GdZnTl (P63/mmc) / PBEsol (remark: doubtful) / electronic DOS in a window of about ±0.2 eV centered on the Fermi energy: 0.554 states/eV per atom / spin polarisation in the vicinity of the Fermi level: -30.86 %
Ir1 Mg1 O6 Sr2 (Fm-3m) / LAK / electronic DOS in a window of about ±0.2 eV centered on the Fermi energy: 0.706 states/eV per atom
O4 Ta1 Ti1 (P-4m2) / PBE / electronic DOS in a window of about ±0.2 eV centered on the Fermi energy: 0.709 states/eV per atom / spin polarisation in the vicinity of the Fermi level: 84.18 % / maximum spin magnetic moment on a single atom: 0.702 μ_B
Ni1 Pt2 Ru1 Si4 (Pm) / PBE / electronic DOS in a window of about ±0.2 eV centered on the Fermi energy: 0.390 states/eV per atom / maximum spin magnetic moment on a single atom: 0.000 μ_B
Al1 Cu1 (Fd-3m) / PBEsol / electronic DOS in a window of about ±0.2 eV centered on the Fermi energy: 0.411 states/eV per atom / average Fermi velocity: 8.331 10⁵ m/s
Ni3 Sn1 (P6<sub>3</sub>/mmc) / PBE (remark: doubtful) / electronic DOS in a window of about ±0.2 eV centered on the Fermi energy: 0.581 states/eV per atom
CoNiSi2 (Pmn21), +2% biaxial strain in the (001) plane / LDA / electronic DOS in a window of about ±0.2 eV centered on the Fermi energy: 0.327 states/eV per atom / E<sub>strain</sub>: 9.820 meV per atom / average in-plane stress (σ<sub>xx</sub> + σ<sub>yy</sub>)/2 (tensile > 0): 6.766 GPa
Al3 Ta1 (Imm2) / r²SCAN / electronic DOS in a window of about ±0.2 eV centered on the Fermi energy: 0.355 states/eV per atom / average Fermi velocity: 7.138 10⁵ m/s
InBNP (P3m1) / r2SCAN+rVV10 / electronic DOS in a window of about ±0.2 eV centered on the Fermi energy: 0.338 states/eV per atom
Ti2SSe3 (P3m1) / rev-vdW-DF2 / electronic DOS in a window of about ±0.2 eV centered on the Fermi energy: 0.267 states/eV per atom
Ba1 Fe2 O6 Zr1 (P4/mmm) / LDA / electronic DOS in a window of about ±0.2 eV centered on the Fermi energy: 0.533 states/eV per atom / spin polarisation in the vicinity of the Fermi level: -61.19 % / maximum spin magnetic moment on a single atom: 1.900 μ_B
In1 Pb1 Si1 (P6<sub>3</sub>/mmc), pressure: 1.5 GPa / LDA / electronic DOS in a window of about ±0.2 eV centered on the Fermi energy: 0.390 states/eV per atom
ordered Si<sub>1.5</sub>Ge<sub>0.5</sub>C (Imm2) / PBE+D3 / electronic DOS in a window of about ±0.2 eV centered on the Fermi energy: 0.131 states/eV per atom
Hf1 Hg6 Mg1 (P-6m2), uniaxial ε_[0001] = -2.25%, ε<sub>⊥</sub> = 0 / r²SCAN / electronic DOS in a window of about ±0.2 eV centered on the Fermi energy: 0.430 states/eV per atom / E<sub>strain</sub>: 3.947 meV per atom / applied uniaxial stress (σ > 0 for tension): -2.830 GPa
corundum-type Ti<sub>2</sub>O<sub>3</sub> (R-3c), +0.5% uniaxial strain parallel to [11-20] / GFN1-xTB (tight binding) / electronic DOS in a window of about ±0.2 eV centered on the Fermi energy: 1.802 states/eV per atom / E<sub>strain</sub>: 0.155 meV per atom / applied uniaxial stress (σ > 0 for tension): 0.869 GPa
Nb1 Ru2 Ti1 (P4/mmm), [110]–[001] shear strain: +3.6% / PBE / electronic DOS in a window of about ±0.2 eV centered on the Fermi energy: 0.809 states/eV per atom / average Fermi velocity: 3.209 10⁵ m/s / E<sub>strain</sub>: 5.209 meV per atom / shearing stress: 3.071 GPa
Se4 V1 Zr1, 2D form, biaxial in-plane strain ε = +1.2% / PBEsol / electronic DOS in a window of about ±0.2 eV centered on the Fermi energy: 0.579 states/eV per atom / spin polarisation in the vicinity of the Fermi level: 85.22 % / maximum spin magnetic moment on a single atom: 1.149 μ_B
C1 Nb1 (P-6m2) / PBE / electronic DOS in a window of about ±0.2 eV centered on the Fermi energy: 0.796 states/eV per atom
B4 Fe1 Ni1 W4 (C2/m), (100) plane strained biaxially by +3% / PBE / electronic DOS in a window of about ±0.2 eV centered on the Fermi energy: 0.410 states/eV per atom
O6 Sr1 Ti2 Zr1 (R32) / r²SCAN / electronic DOS in a window of about ±0.2 eV centered on the Fermi energy: 0.328 states/eV per atom / spin polarisation in the vicinity of the Fermi level: 92.41 % / maximum spin magnetic moment on a single atom: 0.585 μ_B
Cd3 Li1 (P6<sub>3</sub>/mmc) / PBE (remark: doubtful) / electronic DOS in a window of about ±0.2 eV centered on the Fermi energy: 0.300 states/eV per atom
C15 LuFe<sub>2</sub>, ferromagnetic configuration / SCAN / electronic DOS in a window of about ±0.2 eV centered on the Fermi energy: 0.999 states/eV per atom / spin polarisation in the vicinity of the Fermi level: -63.00 % / maximum spin magnetic moment on a single atom: 2.339 μ_B [experiment: LuFe2 (Fd-3m): ordered moment = 1.67 μB (for Fe, polarized neutron scattering)]
face-centered cubic Pd / PBE / electronic DOS in a window of about ±0.2 eV centered on the Fermi energy: 2.244 states/eV per atom / average Fermi velocity: 2.795 10⁵ m/s / G<sub>VRH</sub>: 43.27 GPa / isotropic Young's modulus in the Voigt–Reuss–Hill (VRH) scheme: 119.7 GPa / C<sub>11</sub>: 201.5 GPa / C<sub>12</sub>: 154.1 GPa [experiment: shear modulus = 44.1 GPa (polycrystal, 293 K), Young's modulus = 117 GPa (99.5% purity), C11 = 227.1 GPa (single crystal, 300 K), C12 = 176.1 GPa (0 K, adiabatic)]
Mn2 Pd1 Pt1 (Pmmm) / revPBE (remark: not the ground state) / electronic DOS in a window of about ±0.2 eV centered on the Fermi energy: 0.368 states/eV per atom / average Fermi velocity: 6.286 10⁵ m/s / spin polarisation in the vicinity of the Fermi level: -26.02 % / maximum spin magnetic moment on a single atom: 4.031 μ_B [experiment: Mn2 Pd1 Pt1 (alloy, P4/mmm): ordered moment = 4.09 μB (for Mn, 296 K, neutron powder diffraction)]